Computed values

According to DFT (PBEsol), Ba2Ca2As2O (I4/mmm, tetragonal) (remark: without LO-TO splitting) has a top optical phonon of 325 cm⁻¹.

At the HSE06 hybrid DFT level, Ti6O (P-31m) (-2% biaxial strain in the (11-20) plane) (remark: without LO-TO splitting) shows a top optical phonon of 541 cm⁻¹.

According to MACE-MPA-0 (machine-learned potential), Sc2GeSe (P63/mmc) (on the lattice of Sc2GeTe) (remark: without LO-TO splitting) has a top optical phonon of 222 cm⁻¹.

At the HSE06 hybrid DFT level, B2 PdCu (Pm-3m) (at 12 GPa) (remark: without LO-TO splitting) shows a top optical phonon of 238 cm⁻¹.

According to SevenNet-0 (machine-learned potential), MgCu5 (P6/mmm, hexagonal) (remark: without LO-TO splitting) has a top optical phonon of 298 cm⁻¹.

According to r2SCAN meta-GGA, CdMg3ZnS2Te3 (Cm, monoclinic) (-1.6% (001) biaxial strain) (remark: without LO-TO splitting) has a top optical phonon of 353 cm⁻¹.

According to DFT (PBEsol), Cu2In4SbPSe4 (C222, orthorhombic) (same cell size and shape as Cu2In4SbPTe4) (remark: without LO-TO splitting) has a top optical phonon of 250 cm⁻¹.

At the SG4 level, GaAl4N2P3 (I-4m2) (+1.6% biaxial strain in the (001) plane) (remark: without LO-TO splitting) shows a top optical phonon of 557 cm⁻¹.

At the EAM (force field) level, Ti2AgAl3 (Cmmm) (+1.5% biaxial strain in the (010) plane) (remark: doubtful: it relaxed to a cell whose proportions differ from the given one's by over 8%; without LO-TO splitting) shows a top optical phonon of 269 cm⁻¹.

At the HSE06 hybrid DFT level, In4AlPAs4 (Imm2) (at 4.5 GPa) (remark: without LO-TO splitting) shows a top optical phonon of 377 cm⁻¹.

At the HSE06 hybrid DFT level, LaCuSi (P63/mmc, hexagonal) (-4.5% [11-20] uniaxial strain) (remark: without LO-TO splitting) shows a top optical phonon of 304 cm⁻¹.

At the HISS level, RbAuH2I4 (I222, orthorhombic) (remark: without LO-TO splitting) shows a top optical phonon of 678 cm⁻¹.

At the HSE06 hybrid DFT level, BaAg2Si2 (I4/mmm) (remark: without LO-TO splitting) shows a top optical phonon of 378 cm⁻¹.

According to DFT (PBEsol), ilmenite-type LiNbO3 (remark: without LO-TO splitting) has a top optical phonon of 774 cm⁻¹. In experiments on LiNbO3 (R-3), the highest zone-centre phonon is 738 cm⁻¹ (powder, Raman scattering).

According to DFT (PBEsol), Cd7ZnS8 (P3m1, trigonal) (remark: without LO-TO splitting) has a top optical phonon of 320 cm⁻¹.

According to PET-OMat-S (machine-learned potential), Zr3In (P63/mmc, hexagonal) (remark: without LO-TO splitting) has a top optical phonon of 186 cm⁻¹.

At the DFT (PBEsol) level, Ba3Ca3Bi2SbH3 (R32, rhombohedral) (pressurized to 8 GPa) (remark: without LO-TO splitting) shows a top optical phonon of 1219 cm⁻¹.

At the HSE06 hybrid DFT level, IrCuZnGa (I-4m2, tetragonal) (remark: without LO-TO splitting) shows a top optical phonon of 206 cm⁻¹.

At the PET-OMAD-S (machine-learned potential) level, In2Ga2AlSb5 (I-4m2, tetragonal) (remark: without LO-TO splitting) shows a top optical phonon of 312 cm⁻¹.

At the SevenNet-0 (machine-learned potential) level, CaAl2Ge2 (P-3m1) (remark: without LO-TO splitting) shows a top optical phonon of 255 cm⁻¹.

According to r2SCAN meta-GGA, GaAl2B2N5 (Cm) (+1.8% shear strain between [001] and [010]) (remark: without LO-TO splitting) has a top optical phonon of 1009 cm⁻¹.

At the r2SCAN meta-GGA level, Fe2PtPd (P4/mmm, tetragonal) (+0.8% (001) biaxial strain) (remark: without LO-TO splitting) shows a top optical phonon of 244 cm⁻¹.

According to DFT (PBEsol), Pb6CdSTe6 (R3m) (+1.5% biaxial strain in the (0001) plane) (remark: without LO-TO splitting) has a top optical phonon of 180 cm⁻¹.

According to DFT (PBEsol), HfNb2Mo (P4/mmm, tetragonal) (applied [001]–[100] shear of +1.5%) (remark: without LO-TO splitting) has a top optical phonon of 230 cm⁻¹.